C10H10O4S2 (P-1): calculated and measured properties

Volume
- calculated, rVV10: 9.816 Å³/atom
- calculated, HSE06+D3: 10.03 Å³/atom
- calculated, r²SCAN+rVV10: 9.6 Å³/atom
- calculated, r²SCAN+D4: 10.56 Å³/atom
- calculated, r²SCAN+D3(BJ): 9.721 Å³/atom
- experiment: 10.29 Å³/atom (296 K, diffraction)